Formula & Symmetry & experiment & Functional & Average volume per atom [Å^3/atom] \\
\hline
Fr$_{3}$SnBr$_{5}$ & Pnma & - & r²SCAN+rVV10 & 43.4 \\
CsBF$_{4}$ & P4/n & CsBF4 (Pnma): volume 18.14 Å³/atom (diffraction) & HSE06 & 17.7 \\
KPbNbTcO$_{6}$ & P4mm & - & r2SCAN & 12.7 \\
CrMoO$_{4}$F$_{4}$ & Amm2 & - & r²SCAN+rVV10 & 12.5 \\
LiErSe$_{2}$ & R$\bar{3}$m & - & r²SCAN+rVV10 & 22.3 \\
Mg$_{3}$Fe$_{2}$H$_{14}$ & P$\bar{4}$m2 & - & r2SCAN & 6.9 \\
Li$_{2}$CuSi & F$\bar{4}$3m & - & PBE & 12.4 \\
Rb$_{7}$NaBaCu & P$\bar{3}$m1 & - & r2SCAN & 72.9 \\
alpha-quartz SiO$_{2}$ & - & volume 12.58 Å³/atom (diffraction) & PBE & 13.4 \\
K$_{3}$La(AsO$_{4}$)$_{2}$ & P2$_{1}$ & - & r2SCAN & 15.9 \\
LaMn$_{2}$Ge$_{2}$ & I4/mmm & - & r2SCAN & 19.7 \\
RbMnZrF$_{7}$ & Cmcm & RbMnZrF7 (P21/m): volume 15.07 Å³/atom (293 K, diffraction) & r2SCAN & 15.1 \\
BaMg(SO$_{4}$)$_{2}$ & C2/m & - & PBE & 14.7 \\
KV$_{2}$S$_{4}$ & P2/m & - & r²SCAN+rVV10 & 21.9 \\
Mo$_{3}$AsSe$_{3}$ & P6$_{3}$/m & - & PBE & 20.4 \\
CdCl$_{2}$ & P6$_{3}$mc & CdCl2 (R-3m): volume 24.94 Å³/atom (diffraction) & r²SCAN+rVV10 & 24.7 \\
BiSbTe$_{3}$ & R3m & - & r²SCAN+D3 & 33.9 \\
Co$_{2}$TiSb & Fm$\bar{3}$m & - & r2SCAN & 14.0 \\
BaCd$_{2}$ & Imma & - & r2SCAN & 31.8 \\
Ba3Bi2 & P-3m1 & - & r2SCAN & 47.0 \\
Ti$_{3}$MnPt$_{2}$Si$_{3}$ & Amm2 & - & r2SCAN & 14.5 \\
Na2MgMn4Cl13 & C2/m & - & r²SCAN+U & 23.8 \\
CsZr$_{2}$V$_{3}$O$_{12}$ & R$\bar{3}$c & - & PBEsol & 17.1 \\
ZrS$_{2}$ & P6$_{3}$mc & - & PBE & 27.0 \\